Calculated properties

Crystal & Space group & Case & Method & Remark & Result & experimental value \\
\hline
trigonal In$_{3}$BN$_{3}$P & P3m1, trigonal & -2% isotropic strain within the (11$\bar{2}$0) plane & HSE06 & - & calculated smallest direct gap 0.258 eV; energy relative to the unstrained cell 11.56 meV/atom; mean in-plane stress, positive in tension -6.231 GPa & - \\
tetragonal KLaHf$_{2}$O$_{6}$ & P4/mmm, tetragonal & lattice parameters set to KLaTi$_{2}$O$_{6}$ values & PBEsol+U & - & calculated smallest direct gap 3.475 eV & - \\
Ca2Al2Se5 & P-3m1 & +1.5% biaxial strain in the (0001) plane, other dimensions held & r2SCAN+D3(BJ) & - & calculated smallest direct gap 1.254 eV & - \\
orthorhombic KLaTi$_{2}$O$_{6}$ & Imm2, orthorhombic & lattice parameters set to KLaSn$_{2}$O$_{6}$ values & r²SCAN & - & calculated smallest direct gap 2.739 eV & - \\
GaAl2N3 & I-4m2 & -3% biaxial strain in the (001) plane, other dimensions held & LDA & - & calculated smallest direct gap 3.868 eV & GaAl2N3 (alloy, P63mc): band gap = 4.87 eV (film, optical transmittance and reflectance) \\
trigonal In$_{2}$GaTeSe$_{2}$ & P3m1, trigonal & uniaxially strained by -0.8% along [11$\bar{2}$0] & HSE06+D3(BJ) & - & calculated smallest direct gap 0.809 eV & - \\
trigonal Cd$_{5}$HgSe$_{4}$Te$_{2}$ & P3m1, trigonal & uniaxially strained by +4.5% along [11$\bar{2}$0] & rev-vdW-DF2 & doubtful: the gap is so narrow that the bands may be crossed or inverted & calculated smallest direct gap 0.097 eV & - \\
YInS2 & R-3m & on the lattice of YInSe2 & r2SCAN0 & - & calculated smallest direct gap 3.743 eV & - \\
corundum-type In$_{2}$S$_{3}$ & - & - & evGW0@r2SCAN & - & calculated smallest direct gap 1.716 eV & In2S3 (β, tetragonal, spinel type, I41/amd): smallest direct gap = 2.03 eV \\
ScInSe2 & P63/mmc & - & HSE03 & - & calculated smallest direct gap 1.563 eV; hole mass (harmonic mean over directions) 0.212 m_e & - \\
RbZnAs & P-6m2 & - & TASK & - & calculated smallest direct gap 1.588 eV & - \\
orthorhombic SrCaMgPAs & Cmc2$_{1}$, orthorhombic & under 1 GPa & PBEsol & - & calculated smallest direct gap 1.188 eV & - \\
rhombohedral NaLuP$_{2}$O$_{6}$ & R3, rhombohedral & - & HISS & - & calculated smallest direct gap 3.460 eV & - \\
Sc3In2GaN6 & P3m1 & +2.25% shear strain between [1-100] and [0001] & LC-ωPBE & - & calculated smallest direct gap 7.291 eV & - \\
tetragonal Cd$_{2}$Zn$_{3}$S$_{4}$Se & I$\bar{4}$m2, tetragonal & - & HSE06 & - & calculated smallest direct gap 2.285 eV; hole mass (harmonic mean over directions) 0.434 m_e & - \\
tetragonal RbNbO$_{3}$ & P4mm, tetragonal & - & sX-LDA & - & calculated smallest direct gap 4.009 eV & - \\
trigonal CsNaCd$_{2}$As$_{2}$ & P$\bar{3}$m1, trigonal & - & HSE06 & - & calculated smallest direct gap 0.637 eV & - \\
Zn2SnO4 & I-42m & - & HSE06 & - & calculated smallest direct gap 2.728 eV & - \\
Al2PSb & Pmc21 & at 2 GPa & r²SCAN & - & calculated smallest direct gap 1.159 eV & - \\
tetragonal Ag$_{2}$ZnSnTe$_{4}$ & I$\bar{4}$, tetragonal & +2.25% isotropic strain within the (001) plane & r²SCAN & - & calculated smallest direct gap 0.371 eV & - \\
ZrTiBr8 & P2 & on the lattice of HfZrBr8 & B3LYP+SOC & - & calculated smallest direct gap 3.409 eV & - \\
tetragonal CuGa$_{2}$AsS$_{2}$ & I$\bar{4}$m2, tetragonal & - & PBEsol & doubtful: the gap is so narrow that the bands may be crossed or inverted & calculated smallest direct gap 0.032 eV & - \\
tetragonal NaAlGeO$_{4}$ & I$\bar{4}$, tetragonal & lattice parameters set to NaGaGeO$_{4}$ values & HSE06 & - & calculated smallest direct gap 6.056 eV & - \\
trigonal CaPbSeO$_{6}$ & P312, trigonal & - & PBEsol & - & calculated smallest direct gap 1.731 eV & - \\